Calculated properties

With DFT-HSE06, we obtain for ordered Cd₀.₅Hg₀.₅Te [P4/mmm] (superlattice period 1 + 1) a calculated E_g of 0.00 eV.

Calculations on ordered Hf₁.₅Zr₁.₅N [R-3] (superlattice period 2 + 2) with DFT-PBEsol yield a calculated E_g of 0.00 eV.

Calculations on ordered Na₀.₅Li₀.₅CaCl₃ [R3] (superlattice period 2 + 2) with MN12-SX yield a calculated E_g of 6.46 eV.

With HSE12s, we obtain for InAl2NP2 [P3m1] a calculated E_g of 0.83 eV.

With DFT-HSE06, we obtain for wurtzite HgTe [P63mc] a calculated E_g of 0.00 eV. Experiment gives HgTe (F-43m) a band gap of 0 eV (a semimetal, at an unstated temperature).

With DD-RSH-CAM, we obtain for AgAlCl₃I [P1] a calculated E_g of 6.17 eV.

Calculations on rock-salt ZnS [Fm-3m] with v2-sregTM (remark: doubtful: the gap is so narrow that the bands may be crossed or inverted) yield a calculated E_g of 0.04 eV. Experimentally, ZnS (phase not stated) has a band gap of 3.68 eV (300 K, direct).

With DFT (LDA), we obtain for Sc₃BiSbTe [P2/c] (superlattice period 2 + 2) a calculated E_g of 0.00 eV.

Calculations on PtAlIn [P4/nmm] (superlattice period 1 + 1) with DFT-r2SCAN yield a calculated E_g of 0.00 eV.

Calculations on MgTaPtAu [P4mm] (superlattice period 3 + 3) with TPSS yield a calculated E_g of 0.00 eV.

Calculations on ZrSnO₄ [Cmmm] (superlattice period 1 + 1) with r2SCAN0 yield a calculated E_g of 5.13 eV.

Calculations on MgZnS2 [P3m1] (1 + 1 superlattice) with DFT-HSE06 yield a calculated E_g of 3.62 eV.

With DFT-HSE06, we obtain for Y₂AlSn₂ [Immm] a calculated E_g of 0.00 eV.

Calculations on MnS₂ [P-3m1] with HSEsol (remark: doubtful: the gap is so narrow that the bands may be crossed or inverted) yield a calculated E_g of 0.11 eV. In the lab, MnS2 (Pa-3) shows a band gap of 2.0 eV (approximate value quoted from Zhou et al.).

Calculations on SnO2 [P42/nmc] with RS-DDH yield a calculated E_g of 2.87 eV. In experiments on SnO2 (P42/mnm), the band gap is 3.5 eV (approximate).

With HSE03, we obtain for Mg3ZnSe2S2 [Pm] (2 + 2 superlattice) a calculated E_g of 3.14 eV.

With r2SCANh, we obtain for ceria (CeO₂) a calculated E_g of 3.09 eV. Experiment gives it a band gap of 3.15 eV.

Calculations on PdCu3 [I4/mmm] with DFT-HSE06 yield a calculated E_g of 0.00 eV. Experiment gives PdCu3 (Fm-3m) a band gap of 0 eV (a metal, no gap).

Calculations on Cr₃Sn [P6₃/mmc] with SCAN yield a calculated E_g of 0.00 eV.

Calculations on MnRhCoAl [F-43m] with DFT-r2SCAN yield a calculated E_g of 0.00 eV.

Calculations on CrW₃ [Immm] with DFT-PBEsol yield a calculated E_g of 0.00 eV.

With DFT-HSE06, we obtain for Rb₂InCuCl₆ [Fm-3m] a calculated E_g of 1.22 eV.

Calculations on Pd₂Al [I4/mcm] with HSE12s yield a calculated E_g of 0.00 eV.

Calculations on Zr₂SnPt [Amm2] (superlattice period 1 + 1) with SG4 yield a calculated E_g of 0.00 eV.